Computed values

The (11-20) surface plane of rhombohedral NaCrSe2 (R3m, rhombohedral) (7.4 Å film) was studied in PBEsol, where its largest single-site spin moment (m_max) equals 2.980 μB. Within LDA+U, rhombohedral NpO2F2 (R-3m, rhombohedral) is found to have a largest single-site spin moment (m_max) of 1.133 μB. Within HISS, the (010) surface plane of orthorhombic MoInO4 (Cmmm, orthorhombic) (6.8 Å film) is found to have a largest single-site spin moment (m_max) of 0.634 μB. orthorhombic ZrTaCr2O8 (Cmmm, orthorhombic) was studied in HSE06, where its largest single-site spin moment (m_max) equals 2.593 μB. As substituting for Cu in delafossite ScCuO2 (R-3m) (1 in 7) was studied in PBEsol (remark: doubtful: differences from other cells or methods may come from unequal k-meshes, smearings or other settings), where its largest single-site spin moment (m_max) equals 0.282 μB. The (100) surface of Rb2CuCl2Br2 (Cmce) (8.1 Å film) was studied in PBEsol, where its largest single-site spin moment (m_max) equals 0.474 μB. Within r²SCAN, a (100) film of KMnF3 (about 9 Å thick, with Cl for the outermost F) is found to have a largest single-site spin moment (m_max) of 4.414 μB. Fe3Sn (Pm-3m) was studied in PBEsol, where its largest single-site spin moment (m_max) equals 2.368 μB. When Fe3Sn (P63/mmc) is measured, the ordered moment is 2.27 μB (single crystal, for Fe, 2 K, SQUID saturation magnetisation per Fe). orthorhombic MgMnHfSe4 (Imma, orthorhombic) was studied in PBEsol, where its largest single-site spin moment (m_max) equals 4.212 μB. rhombohedral MgNi3F8 (R-3m, rhombohedral) was studied in HSE03, where its largest single-site spin moment (m_max) equals 1.784 μB. Within PBEsol+U, wolframite NiWO4 (remark: not the ground state) is found to have a largest single-site spin moment (m_max) of 1.764 μB. When it is measured, the ordered moment is 2.25 μB (single crystal, for Ni, single-crystal neutron diffraction). Zr_Al in orthorhombic Al2O3 (Pbcn, orthorhombic) (1 in 16) was studied in DD-r2SCANH (remark: doubtful: differences from other cells or methods may come from unequal k-meshes, smearings or other settings), where its largest single-site spin moment (m_max) equals 0.495 μB.